DFT results

* Co10SnB3 (space group Fm-3m): r²SCAN density ρ 8.59 g cm⁻³, decomposition energy (negative if stable) 81 meV/atom, cohesive energy 4.98 eV per atom, electronic DOS g(E_F) 0.95 per eV per atom
* monoclinic Cu2VO3 (space group P2_1): r²SCAN+U ΔE_f -1.5 eV per atom
* orthorhombic GaAsSe (space group Pnma): r²SCAN volume per atom 26 Å³/atom
* monoclinic Cs8TeSe3 (space group Pm): diffusion Monte Carlo on cohesion (with LDA's fixed nodes, against r²SCAN) DMC correction to the cohesive energy 0.16 eV per atom
* ZnNiPtO4 (space group Imma): r²SCAN+U density ρ 8.29 g cm⁻³
* rhombohedral Ca4NiO5 (space group R-3m): r²SCAN+U (remark: the magnetic order is undecided) maximum on-site magnetic moment 1.70 μ_B, saturation magnetisation μ_0M_s 0.18 T, ferromagnetic stabilization energy relative to the lowest competing magnetic order 0.0 meV per magnetic atom
* RbAgPdSe2 (space group P21/m): r²SCAN ε_elec from r2SCAN 9.07
* tetragonal LiTa12O12 (space group P4/mmm): GGA-PBEsol density ρ 13.20 g cm⁻³, decomposition energy (negative if stable) 65 meV/atom, electronic DOS g(E_F) 0.35 per eV per atom
* Ca2FeMoO6 (space group P-1): r²SCAN+U volume per atom 12 Å³/atom [measured: Ca2FeMoO6 (P21/c): volume = 11.52 Å³/atom (diffraction)]
* triclinic MgMnFeS3 (space group P1): r²SCAN+rVV10 maximum on-site magnetic moment 4.35 μ_B, saturation magnetisation μ_0M_s 0.00 T, Fermi-level spin polarization magnitude 0.00 %, ferromagnetic stabilization energy relative to the lowest competing magnetic order -207 meV per magnetic atom
* monoclinic Tl2MoO6 (space group C2/c): r²SCAN volume per atom 13 Å³/atom
* VSb2Se7 (space group P-1): HSE06+D3 calculated smallest direct gap 0.98 eV, density ρ 5.23 g cm⁻³